DFT results

With r2SCAN, we obtain for Zn3Al5 (P2/m) a mean distance from the Zn site to its 12 nearest neighbours of 2.795 Å.
Calculations on Pb2NBr (R-3m) with PBE yield a density of states within about 0.2 eV of the Fermi level of 0.131 states/eV per atom.
When CdS (F-43m) is measured, the highest zone-centre phonon is 246 cm⁻¹ (film, 4.1 nm, 100 K, in situ resonant Raman). Calculations on wurtzite CdS (P63mc) (+2% biaxial strain in the (0001) plane) with LDA (remark: without LO-TO splitting) yield a highest zone-center phonon of 310 cm⁻¹.
Calculations on cesium sodium bismuth chloride (P4/mmm) (external pressure of 8 GPa) with PBEsol yield an electron effective mass of 0.23 electron masses.
With PBE+D3(BJ), we obtain for BiSb3S3Te3 (R3m) (-3% [100] uniaxial strain) a mean transverse strain of 1.060 %.
Calculations on In2Al2PBi3 (Pmm2) (under biaxial strain of -1.2% in the (010) plane) with MACE-MPA-0 (machine-learned potential) yield a volume of 32 Å³ per atom.
As measured, unstrained PbFCl (P4/nmm) has a volume of 20.40 Å³/atom (diffraction). Calculations on matlockite (PbFCl) (under biaxial strain of -1.5% in the (001) plane) with CHGNet 0.3.0 (machine-learned potential) yield a volume of 21 Å³ per atom.
Calculations on Ru2Cu (I4/mcm) with PBE yield a density of states within about 0.2 eV of the Fermi level of 1.160 states/eV per atom.
Calculations on ordered NbAs0.25P0.75 (C2) with PET-MAD-S 1.6 (machine-learned potential) yield a bulk modulus of 168 GPa.
With PBEsol, we obtain for GeSi3O8 (Immm) (-4.5% uniaxial strain along [010]) a uniaxial stress, positive in tension of -28.41 GPa.
Calculations on pyrochlore cadmium pyroantimonate with PBE0@PBE yield a computed band gap of 2.5 eV.
With HSE06@PBE, we obtain for AgBiSeTe (R3m) (under biaxial strain of +1.2% in the (11-20) plane) a computed smallest direct gap of 1.507 eV.
With PBEsol, we obtain for Pb2ZrNbO6 (P4/mmm) a density of 8.416 g/cm³, a mean distance to the nearest neighbour of 2.191 Å, a lattice constant a of 5.785 Å, a lattice constant c of 4.094 Å and a mean distance from the Nb site to its 6 nearest neighbours of 2.013 Å.
Experimentally, Nb (Im-3m) has a plasma energy of 7.21 eV (from infrared Drude fit, optical) and a product of resistivity and mean free path of 3.72 10⁻¹⁶ Ω m² (the material constant of Mayadas et al.). Calculations on bcc niobium with PBEsol yield a density of states within about 0.2 eV of the Fermi level of 1.478 states/eV per atom, a mean Fermi velocity of 5.738 10⁵ m/s, a Drude plasma energy (mean over directions) of 9.425 eV and a resistivity times mean free path, ρλ (mean over directions) of 3.835 10⁻¹⁶ Ω m².
With MACE-MPA-0 (machine-learned potential), we obtain for Ni3Cu3In2 (R-3m) a volume of 14 Å³ per atom.
Calculations on Li2PtC2 (P-3m1) (-0.5% [11-20] uniaxial strain) with r2SCAN yield a mean transverse strain of 0.292 %.
With PET-OMAD-S (machine-learned potential), we obtain for CoNiSi2 (P21) (-2% uniaxial strain along [100]) a volume of 11 Å³ per atom.
Calculations on In4P2AsSb (Cm) with GFN1-xTB (tight binding) yield a lowest optical phonon at the zone centre (negative if imaginary) of -30.86 cm⁻¹.
Calculations on NbWS4 (P-6m2) (+1% [11-20] uniaxial strain) with PBE+D3(BJ) yield a lattice constant a of 3.225 Å, a lattice constant c of 11.98 Å, a density of 6.189 g/cm³, a mean distance to the nearest neighbour of 2.432 Å, a shortest distance from Nb to its first shell of neighbours of 2.447 Å and a longest distance from Nb to its first shell of neighbours of 2.454 Å.
With WC, we obtain for Ta4GeC3 (P-43m) a density of states within about 0.2 eV of the Fermi level of 0.367 states/eV per atom.
With HSE06, we obtain for Pb2ZrTiO6 (P4/mmm) (at 7.5 GPa) a computed band gap of 2.8 eV.
In the lab, BaSnO3 (Pm-3m) shows a volume of 13.87 Å³/atom (diffraction). Calculations on cubic barium stannate with rigid-ion Morse (force field) yield a volume of 14 Å³ per atom.
With RPBE, we obtain for SrMnCoAs2 (I-4m2) (-1.6% biaxial strain in the (001) plane) (remark: doubtful) a magnetic moment of 0.3 μB per atom.
Measurements on Fe2GaO4 (spinel, Fd-3m) find a saturation moment per atom of 0.667 μB (slowly cooled). Calculations on Fe2GaO4 (Imma) with PBE yield a magnetic moment of 0.1 μB per atom.
With PBE+D3(BJ), we obtain for ZrSnS2Se2 (P2/m) (+3% biaxial strain in the (100) plane) a volume of 24 Å³ per atom.
With MACE-MPA-0 (machine-learned potential), we obtain for Be2Ge (Fm-3m) (under biaxial strain of +2.25% in the (110) plane) an energy relative to the unstrained cell of 7.157 meV/atom and a mean in-plane stress, positive in tension of 3.879 GPa.
With PET-MAD-S 1.6 (machine-learned potential), we obtain for Pb2ZrGeO6 (Amm2) (-3.6% biaxial strain in the (100) plane, other dimensions held) an energy relative to the unstrained cell of 25.64 meV/atom and a mean in-plane stress, positive in tension of -9.204 GPa.
Experimentally, NaFeO2 (β, Pna21) has an ordered moment of 4.2 μB (for Fe, 290 K). With PBE, we obtain for sodium ferrite (C2/m) a largest spin moment on one atom of 3.724 μB.
Calculations on K2TeOF4 (Cmcm) (external pressure of 1.5 GPa) with PBE+D3 yield a computed smallest direct gap of 4.751 eV.
Calculations on lutetium niobate (Cmmm) (external pressure of 1.5 GPa) with PBEsol yield an electron effective mass of 0.85 electron masses.
With HSE06@PBE, we obtain for ordered Hf0.25Zr0.75S2 (Pmm2) a computed band gap of 1.9 eV.
Calculations on hafnium germanate (P-42_1m) with SevenNet-0 (machine-learned potential) (remark: without LO-TO splitting) yield a highest zone-center phonon of 789 cm⁻¹.